We ran PBEsol on BaHg₃Sr₂ (space group P-3m1) and found that its density is 8.023 g/cm^3, its average nearest-neighbor distance is 3.392 Å, its lattice parameter a is 5.638 Å, its c is 6.874 Å, its mean interatomic distance between strontium and its 8 nearest neighbouring atoms is 3.441 Å and its mean interatomic distance between barium and its 8 nearest neighbouring atoms is 3.461 Å. We ran PBEsol on InRu₂W (space group Fm-3m) and found that its density is 13.60 g/cm^3, its average nearest-neighbor distance is 2.708 Å, its lattice parameter a is 6.254 Å and its average of the 8 shortest interatomic distances from the In site is 2.708 Å. When CuLaSe₂ (space group R-3m) is calculated with r2SCAN, the density is 4.472 g/cm^3, the average nearest-neighbor distance is 2.431 Å, the lattice parameter a is 4.561 Å, the c is 22.28 Å and the average distance from the Se site to its first coordination shell is 2.235 Å. Experimentally, CuLaSe2 (monoclinic, P21/c) has a density of 6.65 g/cm³ (X-ray). When B1 CTa (+0.8% biaxial strain in the (001) plane) is calculated with PBEsol, the density is 14.45 g/cm^3, the average nearest-neighbor distance is 2.214 Å, the shortest C–neighbor distance in the first coordination shell is 2.214 Å, the maximum first-shell C–neighbour separation r_max is 2.238 Å and the strain component in the direction normal to (001) is -0.286 %. In experiments on unstrained CTa (Fm-3m), the density is 14.4 g/cm³ (X-ray). We ran PBEsol on NbP (space group P-6m2) and found that its density is 6.597 g/cm^3, its average nearest-neighbor distance is 2.524 Å, its lattice parameter a is 3.293 Å, its c is 3.320 Å and its average of the 6 shortest interatomic distances from the P site is 2.524 Å. Experimentally, NbP (tetragonal, I41md) has a density of 6.54 g/cm³ (theoretical density). When Ag₂AuIn (space group P4/mmm) is calculated with r2SCAN, the density is 11.90 g/cm^3, the average nearest-neighbor distance is 2.897 Å, the lattice parameter a is 4.096 Å, the c is 4.386 Å and the average of the 12 shortest interatomic distances from the Au site is 2.966 Å. When HfSe₄Sn (space group I-4) is calculated with PBEsol, the density is 5.614 g/cm^3, the average nearest-neighbor distance is 2.520 Å, the lattice parameter a is 5.781 Å, the c is 10.85 Å and the average of the 2 shortest interatomic distances from the Se site is 2.535 Å. When TaW (space group P4/nmm) (4 + 4 superlattice) is calculated with PBEsol, the density is 18.28 g/cm^3, the average nearest-neighbor distance is 2.766 Å, the lattice parameter a is 3.197 Å, the c is 12.97 Å, the mean interatomic distance between tungsten and its 8 nearest neighbouring atoms is 2.752 Å and the mean interatomic distance between tantalum and its 8 nearest neighbouring atoms is 2.813 Å. We ran PBEsol on N₂VZr (space group R-3m) and found that its density is 6.983 g/cm^3, its average nearest-neighbor distance is 2.137 Å, its lattice parameter a is 3.091 Å, its c is 14.68 Å and its average of the 6 shortest interatomic distances from the V site is 2.108 Å. When cubic Rb₂S is calculated with PBEsol, the density is 2.979 g/cm^3, the average nearest-neighbor distance is 3.325 Å, the lattice parameter a is 7.678 Å and the average of the 8 shortest interatomic distances from the S site is 3.325 Å. In the lab, it shows a density of 2.9 g/cm³ and a = 7.65 Å (antifluorite). We ran PBEsol on Cd4SeS3 (space group Cm) and found that its density is 5.058 g/cm^3, its average nearest-neighbor distance is 2.540 Å, its lattice parameter a is 15.40 Å, its cell length b is 4.175 Å, its c is 7.227 Å and its interaxial angle β in the conventional cell is 118.0 degrees. We ran PBEsol on CsF₆Sb (space group R-3) and found that its density is 4.186 g/cm^3, its average nearest-neighbor distance is 2.059 Å, its lattice parameter a is 7.919 Å, its c is 8.078 Å and its average of the 6 shortest interatomic distances from the Sb site is 1.910 Å. In the lab, it shows a = 7.904, c = 8.261 Å (single crystal, single-crystal X-ray diffraction). We ran PBEsol on hexagonal close-packed Lu and found that its density is 10.56 g/cm^3, its average nearest-neighbor distance is 3.332 Å, its lattice parameter a is 3.447 Å, its c is 5.345 Å and its average of the 12 shortest interatomic distances from the Lu site is 3.390 Å. When it is measured, the density is 9.849 g/cm³ (hcp, 298 K) and a = 3.51, c = 5.55 Å (hcp, 298 K). We ran PBEsol on BCHf₂ (space group R-3m) and found that its density is 12.21 g/cm^3, its average nearest-neighbor distance is 2.326 Å, its lattice parameter a is 3.282 Å, its c is 16.62 Å and its average of the 6 shortest interatomic distances from the B site is 2.392 Å. We ran PBEsol on rocksalt PbSe (space group Fm-3m) and found that its density is 8.384 g/cm^3, its average nearest-neighbor distance is 3.049 Å, its lattice parameter a is 6.098 Å and its average of the 6 shortest interatomic distances from the Pb site is 3.049 Å. In the lab, it shows a density of 8.15 g/cm³ (300 K) and a = 6.124 Å. We ran PBEsol on YSc3B8 (space group P6/mmm) and found that its density is 4.137 g/cm^3, its average nearest-neighbor distance is 2.045 Å, its lattice parameter a is 6.334 Å, its c is 3.583 Å, its mean interatomic distance between yttrium and its 12 nearest neighbouring atoms is 2.588 Å and its mean interatomic distance between scandium and its 12 nearest neighbouring atoms is 2.551 Å. We ran PBEsol on InNaO₂ (space group R-3m) and found that its density is 5.659 g/cm^3, its average nearest-neighbor distance is 2.267 Å, its lattice parameter a is 3.245 Å, its c is 16.39 Å and its average of the 6 shortest interatomic distances from the In site is 2.210 Å. As measured, it has a = 3.235 Å (rhombohedral delafossite, hexagonal setting). When F₆Rb₂Si (space group Fm-3m) is calculated with PBEsol, the density is 3.509 g/cm^3, the average nearest-neighbor distance is 1.996 Å, the lattice parameter a is 8.399 Å and the average of the 12 shortest interatomic distances from the Rb site is 2.995 Å. When it is measured, the density is 3.34 g/cm³ and a = 8.47 Å (J1_1 (K2PtCl6 type), diffraction). We ran PBEsol on TeZn (-1% biaxial strain in the (001) plane) and found that its density is 5.797 g/cm^3, its average nearest-neighbor distance is 2.619 Å, its shortest Te–neighbor distance in the first coordination shell is 2.619 Å and its maximum first-shell Te–neighbour separation r_max is 2.619 Å. When unstrained TeZn (zincblende, F-43m) is measured, the density is 5.7 g/cm³. We ran PBEsol on Pd₃Rh (space group Pm-3m) and found that its density is 12.29 g/cm^3, its average nearest-neighbor distance is 2.722 Å, its lattice parameter a is 3.850 Å, its mean interatomic distance between palladium and its 12 nearest neighbouring atoms is 2.722 Å and its mean interatomic distance between rhodium and its 12 nearest neighbouring atoms is 2.722 Å. When cubic perovskite CaF₃Na is calculated with r2SCAN, the density is 2.354 g/cm^3, the average nearest-neighbor distance is 2.378 Å, the lattice parameter a is 4.391 Å and the average of the 12 shortest interatomic distances from the Na site is 3.105 Å. We ran PBEsol on BAl2As2Sb (space group I-4m2) and found that its density is 4.327 g/cm^3, its average nearest-neighbor distance is 2.360 Å, its lattice parameter a is 3.878 Å, its c is 17.17 Å and its average of the 4 shortest interatomic distances from the B site is 2.233 Å. When 2H-CSi (space group P6₃mc) is calculated with PBEsol, the density is 3.221 g/cm^3, the average nearest-neighbor distance is 1.883 Å, the lattice parameter a is 3.075 Å, the c is 5.047 Å and the minimum distance from Si to any other atom is 1.883 Å. When it is measured, the density is 3.2 g/cm³ (2H wurtzite, single crystal, X-ray density, X-ray diffraction) and a = 3.076, c = 5.048 Å (diffraction). We ran PBEsol on BMoSiW (space group P3m1) and found that its density is 10.34 g/cm^3, its average nearest-neighbor distance is 2.322 Å, its lattice parameter a is 2.955 Å, its c is 6.769 Å and its average of the 6 shortest interatomic distances from the B site is 2.245 Å. When C₂MoTi (space group R-3m) is calculated with r2SCAN, the density is 6.828 g/cm^3, the average nearest-neighbor distance is 2.164 Å, the lattice parameter a is 3.055 Å, the c is 15.15 Å and the average of the 6 shortest interatomic distances from the Ti site is 2.159 Å. When AlCTi₃ (space group Pm-3m) (-2.25% biaxial strain in the (001) plane) is calculated with r2SCAN, the density is 4.339 g/cm^3, the average nearest-neighbor distance is 2.219 Å, the shortest Ti–neighbor distance in the first coordination shell is 2.037 Å, the maximum first-shell Ti–neighbour separation r_max is 2.106 Å and the strain component in the direction normal to (001) is 1.067 %. When ordered Hf₀.₂₅Ti₀.₇₅B₂ (space group P6/mmm) is calculated with PBEsol, the density is 6.454 g/cm^3, the average nearest-neighbor distance is 1.955 Å, the lattice parameter a is 6.096 Å, the c is 3.267 Å, the mean interatomic distance between titanium and its 12 nearest neighbouring atoms is 2.394 Å and the mean interatomic distance between hafnium and its 12 nearest neighbouring atoms is 2.421 Å. When A15 AuTa₃ is calculated with PBEsol, the density is 17.71 g/cm^3, the average nearest-neighbor distance is 2.665 Å, the lattice parameter a is 5.176 Å and the average of the 12 shortest interatomic distances from the Au site is 2.894 Å. Experimentally, it has a = 5.22 Å (diffraction). When B2 CuPd (-1% uniaxial strain along [110]) is calculated with PBEsol, the density is 10.88 g/cm^3, the average nearest-neighbor distance is 2.559 Å, the shortest Cu–neighbor distance in the first coordination shell is 2.559 Å, the maximum first-shell Cu–neighbour separation r_max is 2.569 Å and the average lateral strain is 0.402 %. When Be₅Pd (space group F-43m) is calculated with PBEsol, the density is 4.770 g/cm^3, the average nearest-neighbor distance is 2.224 Å, the lattice parameter a is 5.953 Å and the average of the 16 shortest interatomic distances from the Pd site is 2.495 Å. In experiments on it, a = 5.98 Å (C15, ordered). In experiments on Be5Pd (phase not stated), the density is 4.67 g/cm³ (X-ray density). When D03 TaW₃ is calculated with PBEsol, the density is 18.90 g/cm^3, the average nearest-neighbor distance is 2.755 Å, the lattice parameter a is 6.362 Å, the mean interatomic distance between tungsten and its 8 nearest neighbouring atoms is 2.755 Å and the mean interatomic distance between tantalum and its 8 nearest neighbouring atoms is 2.755 Å. We ran PBEsol on ordered In₀.₂₅Ga₀.₇₅Sb (space group P-43m) and found that its density is 5.602 g/cm^3, its average nearest-neighbor distance is 2.679 Å, its lattice parameter a is 6.218 Å, its mean interatomic distance between gallium and its 4 nearest neighbouring atoms is 2.664 Å and its mean interatomic distance between indium and its 4 nearest neighbouring atoms is 2.781 Å.